Computed values

## stibnite diantimony trisulfide (No. 62)
r²SCANh results
remark: without LO-TO splitting
top zone-centre optical mode: 357 cm^-1

## full-Heusler Co₂TiSi
DFT (PBEsol) results
net magnetization: 0.49 μ_B/atom
expt.: saturation moment per atom = 0.4725 μB (polycrystal, 2 K, SQUID-VSM saturation magnetization)

## NaCl-type caesium hydride
SCAN results
length of lattice vector a: 6.351 angstrom
expt.: a = 6.38 Å (NaCl type (B1))

## barium orthovanadate (No. 166)
optB86b-vdW results
remark: without LO-TO splitting
top zone-centre optical mode: 850 cm^-1

## Zn₂MoO₄(SeO₃) (No. 4)
rVV10 results
length of lattice vector a: 5.208 angstrom
lattice parameter b: 8.406 angstrom
lattice constant c: 7.290 angstrom
∠(a, c): 98.96 degrees

## A15 Nb₃Au
DFT (LDA) results
length of lattice vector a: 5.139 angstrom
expt.: a = 5.21 Å (A15)

## Heusler Ni₂NbAl
vdW-DF3-opt2 results
V/N: 13.2 Å3/atom

## Na₂ZnGe₂S₆ (No. 9)
rev-vdW-DF2 results
E_form: -0.75 eV atom⁻¹

## diiridium trisulfide (No. 60)
vdW-DF3-opt2 results
theoretical VBM–CBM gap: 0.77 eV

## YB6 (Pm-3m)
vdW-DF-cx results
bulk modulus K: 174 GPa
expt.: bulk modulus = 165.9 GPa (cubic CaB6-type, 300 K, synchrotron X-ray diffraction in diamond anvil cell)

## Fe2As (P4/nmm)
rVV10 results
bulk modulus K: 134 GPa
expt.: bulk modulus = 168.6 GPa (high-pressure synchrotron X-ray diffraction)

## cubic Laves phase NbCo₂
rev-vdW-DF2 results
E_form: -0.18 eV atom⁻¹
expt.: formation enthalpy = -13.7 kcal/mol (298 K)

## palladium thiophosphate (No. 164)
r²SCAN+rVV10 results
E_form: -0.38 eV atom⁻¹

## NbFeSb (F-43m)
HSE06+D3 results
theoretical E_g^dir: 2.24 eV

## BiCu3O2(SeO3)2Cl (Pmmn)
DFT (PBE) results
μ_spin(Cu): 0.57 μ_B

## cubic sodium chlorate
revPBE results
static relative permittivity: 6.6
expt.: static permittivity = 5.76 (single crystal, constant stress)